Simulation summary

NbW3Se8 (space group Pmm2), +2.4% uniaxial deformation along [100] / GFN1-xTB (tight binding) / density of states within about 0.4 eV of the Fermi energy: 0.307 states/eV per atom / elastic strain energy: 4.757 meV atom⁻¹ / stress along the uniaxial loading direction (positive for tension): 3.260 GPa
CsW3O9 (space group P6/mmm) / DFT (LDA) / density of states within about 0.4 eV of the Fermi energy: 0.127 states/eV per atom
HfZrRuN3 (space group P-3m1) / revPBE / density of states within about 0.4 eV of the Fermi energy: 0.219 states/eV per atom
Ta3Mo2CrN6 (space group P3m1), biaxial ε_∥ = +0.5%, (0001) plane / DFT-PBEsol / density of states within about 0.4 eV of the Fermi energy: 0.440 states/eV per atom / elastic strain energy: 0.952 meV atom⁻¹ / average in-plane stress (tensile positive): 3.532 GPa
Nb6Zn7 (space group R-3m), -3% biaxial strain in the (0001) plane / DFT (LDA) / density of states within about 0.4 eV of the Fermi energy: 0.632 states/eV per atom / average in-plane stress (tensile positive): -11.27 GPa
Zr10Al3Sn3 (space group P-62m) / DFT-PBE / density of states within about 0.4 eV of the Fermi energy: 0.715 states/eV per atom
Ba2Mn2Sb2O (space group P6_3/mmc) / DFT-PBE (remark: doubtful) / density of states within about 0.4 eV of the Fermi energy: 0.342 states/eV per atom
Ti5Mo2C3N4 (space group Cm), +3% (001) biaxial strain, out-of-plane dimension fixed / DFT-PBE / density of states within about 0.4 eV of the Fermi energy: 0.442 states/eV per atom
CrPdOSe (space group Pm), +1.6% uniaxial deformation along [001] / WC / density of states within about 0.4 eV of the Fermi energy: 0.596 states/eV per atom / largest on-site spin moment: 2.407 Bohr magnetons
Pb3H5Br (space group Cmc2_1), at 4.5 gigapascals / DFT (LDA) / density of states within about 0.4 eV of the Fermi energy: 0.117 states/eV per atom
Hf2SSeTe2 (space group Cm) / DFT (LDA) / density of states within about 0.4 eV of the Fermi energy: 0.222 states/eV per atom
Pt4Ge3Si3 (space group Pm) / DFT (LDA) / density of states within about 0.4 eV of the Fermi energy: 0.248 states/eV per atom
Pt8GeSi7 (space group Cm) / DFT (LDA) / density of states within about 0.4 eV of the Fermi energy: 0.265 states/eV per atom
Ru6Ir (space group P-3m1), at 3 gigapascals / PW91 / density of states within about 0.4 eV of the Fermi energy: 0.879 states/eV per atom
CuAl2-type FeSn2, AFM, alternating (100) planes / WC / density of states within about 0.4 eV of the Fermi energy: 0.485 states/eV per atom / largest on-site spin moment: 1.661 Bohr magnetons [experiment: FeSn2 (I4/mcm): ordered moment 1.7 μB (for Fe, 5 K, magnetic structure in MAGNDATA)]
Fe6CuSn4 (space group R-3m), at 5 gigapascals / DFT-PBEsol / density of states within about 0.4 eV of the Fermi energy: 0.658 states/eV per atom / spin polarisation near the Fermi level: -29.50 % / largest on-site spin moment: 2.079 Bohr magnetons
Ti4GeSi7 (space group C2), +3% uniaxial strain along [001], other dimensions held / DFT-r2SCAN (remark: doubtful: the average over energy may be far from the value at the Fermi level itself, and can even change the other way) / density of states within about 0.4 eV of the Fermi energy: 0.339 states/eV per atom
CuAl5 (space group R-3c), cell parameters taken from MoAl5 / DFT-PBEsol / density of states within about 0.4 eV of the Fermi energy: 0.413 states/eV per atom
Si2CGe (space group P3m1), +3% (0001) biaxial strain, out-of-plane dimension fixed / GFN1-xTB (tight binding) / density of states within about 0.4 eV of the Fermi energy: 0.050 states/eV per atom / elastic strain energy: 21.59 meV atom⁻¹ / average in-plane stress (tensile positive): 6.573 GPa
Ti6CN5 (space group P2/m) / DFT-PBE / density of states within about 0.4 eV of the Fermi energy: 0.379 states/eV per atom
Ta2NbN3 (space group P-62m), biaxial ε_∥ = -1.5%, (0001) plane / DFT-r2SCAN / density of states within about 0.4 eV of the Fermi energy: 0.059 states/eV per atom
AuAg9InSb (space group Pm) / vdW-DF-cx / density of states within about 0.4 eV of the Fermi energy: 0.265 states/eV per atom
Ni7AuIn4 (space group P-6m2), at 16 gigapascals / DFT-PBE / density of states within about 0.4 eV of the Fermi energy: 0.603 states/eV per atom
ZrN (space group P-6m2) / DFT-r2SCAN / density of states within about 0.4 eV of the Fermi energy: 0.582 states/eV per atom
CoPdSi (space group P-62m), spins ferromagnetic / DFT-PBEsol / density of states within about 0.4 eV of the Fermi energy: 0.815 states/eV per atom / spin polarisation near the Fermi level: -28.88 % / largest on-site spin moment: 0.423 Bohr magnetons
CoMnFeS4 (space group Imma) / WC (remark: not the ground state) / density of states within about 0.4 eV of the Fermi energy: 0.843 states/eV per atom / spin polarisation near the Fermi level: -41.54 % / largest on-site spin moment: 2.708 Bohr magnetons
Al2B2N3As (space group P3m1), cell parameters taken from Al2B2N3P / PBE+D3 / density of states within about 0.4 eV of the Fermi energy: 0.097 states/eV per atom
Mn2FeCoNi12 (space group Pmmm) / DFT (LDA) / density of states within about 0.4 eV of the Fermi energy: 1.124 states/eV per atom / spin polarisation near the Fermi level: -29.57 % / largest on-site spin moment: 3.032 Bohr magnetons
cubic PdS2 / DFT-PBEsol / density of states within about 0.4 eV of the Fermi energy: 0.557 states/eV per atom
ZrTi2SnTe8 (space group C2/m) / PBE+D3(BJ) / density of states within about 0.4 eV of the Fermi energy: 0.520 states/eV per atom
As4SeS (space group Pc), at 3 gigapascals / DFT (LDA) / density of states within about 0.4 eV of the Fermi energy: 0.321 states/eV per atom
Re3SnS4Se4 (space group Pmm2) / r2SCAN+rVV10 / density of states within about 0.4 eV of the Fermi energy: 0.291 states/eV per atom